| Formula | Space group | Case | experimental value | Functional | Result |
|---|---|---|---|---|---|
| Ag6CaLa2 | P6/mmm, No. 191 | uniaxial ε_[11-20] = -2.4%, ε⊥ = 0 | - | r2SCAN | mean NN distance 2.886 angstrom; minimum distance from Ca to its nearest neighbors 3.247 angstrom; longest center-to-vertex distance in the Ca coordination polyhedron 3.731 angstrom |
| Cs3F4Tl | R3m, No. 160 | - | - | PBE0 | calculated bandgap 5.9 eV |
| HfN6Sc5 | C2/m, No. 12 | -0.5% uniaxial deformation along [100] | - | r2SCAN | volume 11 Å³/atom |
| CaIrSn2 | Cmcm, No. 63 | - | - | LDA | electronic DOS in a window of about ±0.2 eV centered on the Fermi energy 0.395 states/eV per atom |
| FeMo3 | Pm-3n, No. 223 | - | - | HISS | calculated bandgap 0.0 eV |
| CoCuFe3Pd | P3m1, No. 156 | - | - | HISS | net magnetization 1.8 μ_B/atom |
| PdSn | Pnma, No. 62 | - | - | rVV10 | electronic DOS in a window of about ±0.2 eV centered on the Fermi energy 0.277 states/eV per atom |
| MgSc2S4 | Fd-3m | +3% uniaxial strain along [001], other dimensions held | unstrained MgSc2S4 (Fd-3m): band gap 3.0 eV (powder, 300 K, optical) | LDA | calculated minimum direct band gap 1.382 eV |